DFT results

Formula, Space group, Theory, Atomic volume [Å3/atom], expt.
SrMg₂O₃, "Immm, No. 71", mBEEF, 12, -
KRhSe2, C2/m, SOGGA, 22, -
NbMoAl₂, "P4mm, No. 99", DFT-PBEsol, 16, -
Y5Ga3Ge, Cm, DFT-r2SCAN, 25, -
Ag₂PbTe₃, "Cm, No. 8", DFT-r2SCAN, 35, -
Au₄Ga₃, "Fmm2, No. 42", DFT-r2SCAN, 17, -
Sn₂Ge₆S₄TeSe₃, "Cm, No. 8", PET-OMat-S (machine-learned potential), 24, -
Cs₂CaCl₂I₂, "I4/mmm, No. 139", DFT-HSE06, 42, -
FeCo5, P-3m1, DFT-PBEsol, 11, -
zircon-type scandium vanadate, "I4₁/amd, No. 141", TM, 12, "volume 11.79 Å³/atom (296 K, diffraction)"
CdZn₂Se₃, "P2₁/m, No. 11", PET-OMAD-S+D3(BJ) (machine-learned potential), 21, -
TiAsS4, P2/m, rev-vdW-DF2, 20, -
Hf3Cr2FeAu3Si6, F222, DFT-PBEsol, 15, -
PbCl2-type europium(II) chloride, -, MACE-MPA-0 (machine-learned potential), 25, -
MgZn₂Se₂Te, "Cm, No. 8", MACE-MPA-0 (machine-learned potential), 27, -
Ca8PtIn2, C2/m, DFT-PBEsol, 30, -